DFT results

Task: estimate the HSE06+D3(BJ) result for Bi substituting for Sn in SnGe2O6 [C2] (1 in 4).
Answer: calculated widest gap near the Fermi level 1.676 eV, calculated gap between filled and empty levels 1.476 eV, net spin moment of the cell 1 μB and largest spin moment on one atom 0.200 μB

Task: estimate the TPSS result for mercury on the aluminum site (Hg_{Al}) (site 2 of 2) in Al2InS6Sc [R3] (x_Hg = 25%).
Answer: calculated widest gap near the Fermi level 1.856 eV and calculated gap between filled and empty levels 0.000 eV

Task: estimate the GGA-PBE result for B12C2Ge [Cm].
Answer: calculated widest gap near the Fermi level 2.283 eV and calculated gap between filled and empty levels 2.283 eV

Experiment gives undoped Cl6Cs2Sn (vacancy-ordered double perovskite, Fm-3m) a band gap of 3.9 eV.
Q: What does HSEsol give for a neutral cesium-site vacancy (V_{Cs}) in vacancy-ordered double perovskite Cl6Cs2Sn (36 atoms per supercell)?
A: The calculated widest gap near the Fermi level is 3.641 eV, the calculated gap between filled and empty levels is 0.021 eV and the largest spin moment on one atom is 0.037 μB.

Q: What does GGA-PBE give for neutral tellurium on the cadmium site (Te_{Cd}) in Cd3S2Se3TeZn3 [P31m] (36 atoms per supercell)?
A: The calculated widest gap near the Fermi level is 0.687 eV and the calculated gap between filled and empty levels is 0.021 eV.

Q: What does HSE give for a neutral tin-site vacancy (V_{Sn}) in HfO4Sn [Cmmm] (24 atoms per supercell)?
A: The calculated widest gap near the Fermi level is 2.137 eV, the calculated gap between filled and empty levels is 0.294 eV, the net spin moment of the cell is 4 μB and the largest spin moment on one atom is 0.709 μB.

Task: estimate the HSE result for copper on the mercury site (Cu_{Hg}) in HgSeTeZn [R3m] (1/7 substitution).
Answer: calculated widest gap near the Fermi level 0.353 eV, net spin moment of the cell 1.004 μB and largest spin moment on one atom 0.137 μB

As measured, undoped Cd0.5Zn0.5Se (alloy, F-43m) has a band gap of 2.1 eV (experimental value quoted from Adachi's 2009 compilation).
Task: estimate the GGA-PBEsol result for aluminum on the zinc site (Al_{Zn}) in ordered Cd0.5Zn0.5Se [P-4m2] (1/8 substitution).
Answer: calculated widest gap near the Fermi level 0.694 eV and calculated gap between filled and empty levels 0.000 eV